Calculated properties

PBE predicts that Ag2ClBr (space group No. 166) ((0001) plane strained biaxially by -1.5%) has a computed band gap of 0.76 eV.
PBE+D3 gives tetragonal MgF2 ((001) plane strained biaxially by -2.4%) (remark: without LO-TO splitting) a highest zone-center phonon frequency of 532 cm-1. Measurements on unstrained MgF2 (rutile, P42/mnm) find a highest zone-centre phonon of 511.2 cm⁻¹ (single crystal, 300 K, Raman spectroscopy).
MACE-MPA-0 (machine-learned potential) predicts that MgCd2Zn2S5 (space group No. 12) (remark: without LO-TO splitting) has a highest zone-center phonon frequency of 278 cm-1.
PBEsol gives hexagonal La2O3 ((0001) plane strained biaxially by -3%) a mean electron effective mass of 1.18 m_e.